Experiment gives InAs (F-43m) a band gap of 0.36 eV (zincblende, 298 K). At the HISS level, InAs (geometry from r2SCAN plus rVV10 nonlocal correlation) shows a calculated band gap E_g of 0.74 eV. Measurements on Cu4O3 (I41/amd) find a band gap of 1.5 eV (film, optical absorption). According to HSEsol, paramelaconite (Cu₄O₃) has a calculated band gap E_g of 2.47 eV. Measurements on EuTe (Fm-3m) find an optical gap of 2.0 eV (300 K, absorption edge, Eu 4f to 5d). According to HISS, rock-salt EuTe (geometry from r2SCAN plus rVV10 nonlocal correlation) has a calculated band gap E_g of 1.15 eV. As measured, TlSe (I4/mcm) has a band gap of 0.75 eV (tetragonal). At the RPBE level, tetragonal TlSe shows a calculated band gap E_g of 0.65 eV. Measurements on Ba2InSbSe5 (Cmc21) find a band gap of 1.92 eV (powder). At the HSE06 level, Ba2InSbSe5 (Cmc21) (on the r2SCAN+rVV10 structure) shows a calculated band gap E_g of 1.48 eV. Experimentally, SnP2S6 (R3) has a band gap of 2.3 eV (layered rhombohedral R3, single crystal, UV-Vis-NIR transmission). At the HSE06 level, SnP₂S₆ (R3) (geometry from r2SCAN plus rVV10 nonlocal correlation) shows a calculated band gap E_g of 2.16 eV. According to B3LYP, cubic Cs₂KMnF₆ has a calculated band gap E_g of 3.76 eV. In the lab, PbCl2 (Pnma) shows a band gap of 4.86 eV (orthorhombic, 5 K, from n=1 and n=2 excitons, assumed hydrogenic, exciton series). According to mBJ, orthorhombic PbCl₂ (geometry from r2SCAN plus rVV10 nonlocal correlation) has a calculated band gap E_g of 4.93 eV. In the lab, Cs3Bi2I6Cl3 (P-3m1) shows an optical gap of 2.07 eV. At the G0W0@r2SCAN level, Cs3Bi2I6Cl3 (P-3m1) (on the r2SCAN+rVV10 structure) shows a calculated band gap E_g of 3.44 eV. At the BLYP level, Na₂SiO₃ (Cmc2₁) shows a calculated band gap E_g of 3.88 eV. According to B3LYP, cryolite-type K₃YF₆ (P2₁/c) has a calculated band gap E_g of 8.73 eV. As measured, Zn3In2S6 (P3m1) has an optical gap of 2.74 eV (extrapolated as for an indirect gap, at room temperature, by diffuse reflectance, on a powder). At the r2SCAN level, Zn3In2S6 (P3m1) shows a calculated band gap E_g of 0.23 eV. According to r2SCAN0, 1T-FeI₂ has a calculated band gap E_g of 4.18 eV. In the lab, ZnGeP2 (I-42d) shows a band gap of 2.2 eV (chalcopyrite, 0 K, direct). At the HSE06 with spin-orbit coupling level, chalcopyrite ZnGeP₂ (with r2SCAN cell and atomic positions) shows a calculated band gap E_g of 1.87 eV. According to r2SCAN0, ErBiW₂O₉ (Pnma) (with r2SCAN cell and atomic positions) (remark: 4f levels left out) has a calculated band gap E_g of 5.18 eV. In experiments on BeSe (F-43m), the band gap is 4.0 eV. At the G0W0@r2SCAN level, B3 BeSe (with r2SCAN cell and atomic positions) shows a calculated band gap E_g of 4.24 eV. Experiment gives BeO (P63mc) a band gap of 10.6 eV. At the DD-RSH-CAM level, wurtzite BeO (with r2SCAN cell and atomic positions) shows a calculated band gap E_g of 11.71 eV. According to QSGW, Ca5(BO3)3F (Cm) (on the r2SCAN structure) has a calculated band gap E_g of 9.04 eV. Experimentally, Dy2O3 (Ia-3) has a band gap of 4.9 eV. At the HSE06 level, Dy₂O₃ (Ia3̄) (with r2SCAN cell and atomic positions) (remark: 4f levels left out) shows a calculated band gap E_g of 5.48 eV. At the r2SCAN+D3 level, TiCl4 (P21/c) shows a calculated band gap E_g of 3.65 eV. Experiment gives Ba2GaSe4 (P21/c) a band gap of 1.63 eV (UV/vis/NIR diffuse reflectance). At the HSE06 level, Ba₂GaSe₄ (P2₁/c) shows a calculated band gap E_g of 2.04 eV. As measured, IrS2 (Pnma) has an optical gap of 0.9 eV (298 K). According to PBEsol, IrS₂ (Pnma) has a calculated band gap E_g of 0.51 eV. As measured, Cs2ZnGe3Te8 (P212121) has a band gap of 1.07 eV (orthorhombic). At the r2SCAN0 level, Cs₂ZnGe₃Te₈ (P2₁2₁2₁) (geometry from r2SCAN plus rVV10 nonlocal correlation) shows a calculated band gap E_g of 1.92 eV. When K2Hg3Sn2S8 (Aea2) is measured, the band gap is 2.39 eV (α, orthorhombic). According to HSE06, corrected for spin-orbit coupling, K₂Hg₃Sn₂S₈ (Aea2) has a calculated band gap E_g of 2.41 eV. In the lab, KPb2Cl5 (P21/c) shows a band gap of 4.79 eV (monoclinic). According to HSE06, KPb2Cl5 (P21/c) (on the r2SCAN+rVV10 structure) (remark: it relaxed far from the starting structure) has a calculated band gap E_g of 4.62 eV. Experimentally, In2Te3 (α, F-43m) has a band gap of 1.1 eV (298 K). At the r2SCAN+D4 level, In₂Te₃ (Imm2) shows a calculated band gap E_g of 0.58 eV. In the lab, SmTe (Fm-3m) shows a band gap of 0.63 eV (cubic, 4f-5d transition). At the HSE06 level, B1 SmTe (4f electrons treated as valence, r2SCAN+U geometry) shows a calculated band gap E_g of 0.85 eV. As measured, CdSiP2 (I-42d) has a band gap of 2.2 eV. At the rVV10 level, CdSiP₂ chalcopyrite shows a calculated band gap E_g of 1.43 eV. Experimentally, CdSnP2 (I-42d) has a band gap of 1.17 eV. At the r2SCAN0 level, chalcopyrite CdSnP2 (I-42d) (on the r2SCAN+rVV10 structure) shows a calculated band gap E_g of 2.03 eV. According to r2SCAN0, columbite MnNb₂O₆ has a calculated band gap E_g of 4.97 eV. In experiments on Cs2NaFeCl6 (Fm-3m), the band gap is 2.07 eV. According to optB88-vdW, double perovskite Cs₂NaFeCl₆ (Fm3̄m) has a calculated band gap E_g of 0.77 eV. In the lab, CeRu4Sb12 (Im-3) shows an optical gap of 0.05 eV (filled skutterudite, optical). According to r2SCANh, CeRu₄Sb₁₂ (Im3̄) has a calculated band gap E_g of 0.00 eV.